DFT results

Compound & Space group & System & Method & Remark & Result & measured \\
\hline
SnLi$_{2}$Rb$_{2}$O$_{4}$ & #12 & - & HSE06 hybrid DFT & - & calculated lowest direct band-gap energy E$_{dir}$ 4.582 eV & - \\
Sc$_{4}$S$_{7}$O & #8 & - & GGA-PBEsol & - & ΔH$_{f}$ -1.72 eV atom⁻¹ & - \\
Si$_{4}$CGe$_{3}$ & #156 & - & r2SCAN meta-GGA & - & lattice parameter a 3.710 Å; unit-cell edge length c 12.39 Å; D$_{calc}$ 3.848 g/cm3; ⟨d$_{NN}$⟩ 2.218 Å & - \\
ZnMgGeO$_{4}$ & #74 & - & WC & - & excess enthalpy over a mechanical mixture of Fd$\bar{3}$m Mg$_{2}$GeO$_{4}$ and Fd$\bar{3}$m Zn$_{2}$GeO$_{4}$ -9.320 meV atom⁻¹ & - \\
In3GaTeSe3 & Pm & - & PET-MAD-S 1.6 (machine-learned potential) & - & elastic Debye temperature θ$_{D}$ 189.4 K & - \\
AlAg$_{2}$BS$_{4}$ & #82 & ε$_{biax}$ = +0.75% in the (001) plane & HSE06 hybrid DFT & - & calculated E$_{gap}$ 3.24 eV & - \\
V$_{2}$WC$_{3}$ & #8 & - & HSE06 hybrid DFT & - & ΔH$_{f}$ -0.16 eV atom⁻¹ & - \\
HfFe$_{4}$Si$_{3}$ & #123 & ε$_{biax}$ = -3% in the (001) plane & MACE-MPA-0 (machine-learned potential) & without LO-TO splitting & maximum zone-center phonon frequency (no LO-TO splitting) 369 cm⁻¹ & - \\
MoNbAl6 & Cmmm & - & MACE-MPA-0 (machine-learned potential) & - & ΔH$_{f}$ -0.36 eV atom⁻¹ & - \\
TiZrTe$_{4}$ & #12 & -1.2% uniaxial deformation along [100] & rVV10 & - & cell volume per atom 29.5 A^3/atom & - \\
ZnLaSi & #187 & - & GGA-PBEsol & - & cell volume per atom 21.8 A^3/atom & - \\
Cu$_{2}$YMg$_{2}$ & #139 & - & r2SCAN meta-GGA & - & cell volume per atom 19.5 A^3/atom & - \\
TaReS3Te & P3m1 & - & rVV10 & doubtful & net magnetic moment μ 0.06 Bohr magnetons per atom & - \\
NbTiHfGe & #99 & - & rVV10 & - & DOS near E$_{F}$ (about ±0.2 eV) 0.760 states/eV per atom; average Fermi velocity 3.313 10⁵ m/s & - \\
InCdAsS & #160 & - & HSE06 hybrid DFT & - & calculated E$_{gap}$ 0.88 eV & - \\
low quartz (silicon(IV) oxide) & - & ε$_{biax}$ = -1% in the (0001) plane & SCAN+rVV10 & - & strain energy 1.062 meV atom⁻¹; mean biaxial stress (tension positive) -1.013 GPa & - \\
SnGe3Si6 & I-4m2 & - & DFT-LDA & doubtful: the gap is so narrow that the bands may be inverted & hole conductivity effective mass (directional harmonic mean) 0.171 m_0 & - \\
HgMg$_{3}$Se$_{4}$ & #65 & - & GGA-PBEsol & - & ΔH$_{f}$ -0.92 eV atom⁻¹ & - \\
Ac$_{2}$PH$_{2}$Br & #164 & - & HSE06 hybrid DFT & - & calculated E$_{gap}$ 2.29 eV & - \\
Si$_{3}$GeS$_{6}$Se$_{2}$ & #1 & - & DFT-LDA & doubtful: it includes the strain energy of another functional's geometry & ΔH$_{f}$ -0.54 eV atom⁻¹ & - \\
Pb$_{4}$S$_{3}$Se & #160 & - & GGA-PBEsol & doubtful: the cells may differ in a second way, such as a distortion that only some of them made, so their differences needn't come from the stated change & calculated lowest direct band-gap energy E$_{dir}$ 1.651 eV & - \\
ZrHfSe$_{3}$Te & #156 & - & r2SCAN+D3(BJ) & without LO-TO splitting & maximum zone-center phonon frequency (no LO-TO splitting) 256 cm⁻¹ & - \\
SnCdAu$_{2}$Se$_{4}$ & #121 & - & r2SCAN+D3(BJ) & - & cell volume per atom 27.2 A^3/atom & - \\
Al$_{2}$BPAs$_{2}$ & #156 & - & PET-MAD-S 1.6 (machine-learned potential) & - & B$_{0}$ 83 GPa & - \\
PbCdTe$_{2}$ & #160 & - & GGA-PBEsol & without LO-TO splitting & maximum zone-center phonon frequency (no LO-TO splitting) 151 cm⁻¹ & - \\
PrMn2SiGe & Cmcm & - & GGA-PBEsol & doubtful & DOS near E$_{F}$ (about ±0.4 eV) 1.667 states/eV per atom; electron spin polarization in an energy window around E$_{F}$ 53.69 %; max. atomic spin moment m$_{s}$ 1.707 μB & - \\
SnY$_{2}$La$_{4}$SiC$_{2}$ & #139 & - & HISS & - & calculated E$_{gap}$ 0.00 eV & - \\
MgIr2Ga & P4/mmm & +0.75% biaxial strain in the (100) plane & GGA-PBEsol & - & lowest ω$_{opt}$(Γ) (< 0 if imaginary) 83.08 cm⁻¹ & - \\
AgCu$_{3}$Cl$_{4}$ & #121 & - & MACE-MPA-0 (machine-learned potential) & without LO-TO splitting & maximum zone-center phonon frequency (no LO-TO splitting) 212 cm⁻¹ & - \\
Au$_{3}$Li$_{3}$H$_{4}$F$_{2}$ & #8 & - & r2SCAN+D3(BJ) & doubtful: it includes the strain energy of another functional's geometry & ΔH$_{f}$ -0.89 eV atom⁻¹ & - \\
Ti$_{2}$Se & #129 & - & HSE12s+SOC & - & cell volume per atom 18.8 A^3/atom & Ti2Se (Pnnm): volume 16.46 Å³/atom (diffraction) \\
Ca$_{2}$NaSbO & #123 & - & HSE06 hybrid DFT & - & calculated lowest direct band-gap energy E$_{dir}$ 1.356 eV & - \\